1. Ba2CaF6 (Immm): r²SCAN+rVV10 mean atomic volume 17.3 A^3/atom
2. Rb2AlGaSiGe (Cm): PET-MAD-S 1.6 (machine-learned potential) mean atomic volume 29.9 A^3/atom
3. AgAlSe2 (P-4m2): PBEsol mean atomic volume 24.1 A^3/atom; vs experiment: AgAlSe2 (I-42d): volume = 23.83 Å³/atom (diffraction)
4. K2HgSnSe4 (I-42m), at a pressure of 4 GPa: WC mean atomic volume 24.5 A^3/atom; vs experiment: K2HgSnSe4 (I-42m) at ambient pressure: volume = 28.27 Å³/atom (diffraction)
5. YGaSi2 (P4/mmm): PBEsol mean atomic volume 17.7 A^3/atom
6. Ga5N3P2 (R3m): PBEsol mean atomic volume 14.6 A^3/atom
7. ZrPSe (Immm): PBEsol mean atomic volume 18.6 A^3/atom
8. Cd2HgZnTe4 (Pm): rev-vdW-DF2 mean atomic volume 33.8 A^3/atom
9. MgTiIrAl (F-43m), +2.4% biaxial strain in the (001) plane: r²SCAN mean atomic volume 15.3 A^3/atom
10. kotulskite (PdTe) (P63/mmc), -1.5% uniaxial strain along [0001]: HISS mean atomic volume 21.1 A^3/atom; vs experiment: unstrained PdTe (P63/mmc): volume = 21.17 Å³/atom (diffraction)
11. ZnTe, ε_[111] = -1.6%, uniaxial: bond-order (force field) mean atomic volume 27.2 A^3/atom; vs experiment: unstrained ZnTe (F-43m): volume = 28.08 Å³/atom (diffraction)
12. HgPbS2 (P-4m2), at a pressure of 2 GPa: PET-OMAD-S (machine-learned potential) mean atomic volume 28.5 A^3/atom
13. PbZn3SSe3 (Pmm2): PBEsol mean atomic volume 24.7 A^3/atom
14. ZnNiP (P4/nmm): r²SCAN mean atomic volume 13.0 A^3/atom
15. CaPdCuZn (R3m): PET-MAD-S 1.6 (machine-learned potential) mean atomic volume 19.4 A^3/atom
16. rock salt InN, ε_[111] = +1%, uniaxial: HSE06 mean atomic volume 12.5 A^3/atom; vs experiment: unstrained InN (P63mc): volume = 15.39 Å³/atom (diffraction)
17. Cr2RhAu5 (I4/mmm): PET-OMat-S (machine-learned potential) mean atomic volume 16.7 A^3/atom
18. Ca2BiBr (R-3m), ε_[0001] = +1%, uniaxial: LDA mean atomic volume 30.7 A^3/atom
19. K2PbSe2O8 (R-3m): MACE-MPA-0 (machine-learned potential) mean atomic volume 16.4 A^3/atom
20. BaCdBO3F (P-6): r²SCAN mean atomic volume 14.9 A^3/atom
21. 9R-BaSiO3, ε_[1-100] = -3%, uniaxial: r²SCAN mean atomic volume 11.6 A^3/atom
22. kesterite Ag2ZnSnS4: PBEsol mean atomic volume 22.3 A^3/atom
23. ScMo2Al4 (I4/mmm): SevenNet-0 (machine-learned potential) mean atomic volume 16.8 A^3/atom
24. RbK2LaBr6 (R3), +1% biaxial strain parallel to (0001): WC mean atomic volume 40.3 A^3/atom